How well do first-principles methods describe low-temperature LaIr2Si2?

Lattice constant c. Calculations give 10.38 Å with PBE and 10.25 Å with PBEsol. In the lab it is 10.3 Å (ThCr2Si2-type (low-temperature polymorph), 300 K, powder XRD) and 10.248 Å (diffraction).

Lattice constant a. Calculations give 4.137 Å with PBE and 4.102 Å with PBEsol. In the lab it is 4.111 Å (ThCr2Si2-type (low-temperature polymorph), 300 K, powder XRD) and 4.094 Å (diffraction).

Volume. Calculations give 17.95 Å³/atom with optB88-vdW, 17.66 Å³/atom with r²SCAN, 17.49 Å³/atom with r2SCAN+rVV10, 17.87 Å³/atom with CHGNet 0.3.0 (machine-learned potential), 17.24 Å³/atom with PBEsol, 17.25 Å³/atom with PET-OMAD-S (machine-learned potential), 16.93 Å³/atom with LDA, 17.77 Å³/atom with MACE-MPA-0 (machine-learned potential), 17.79 Å³/atom with PBE, 17.75 Å³/atom with PET-OMat-S (machine-learned potential) and 17.21 Å³/atom with SCAN. Experiment gives 17.18 Å³/atom (diffraction).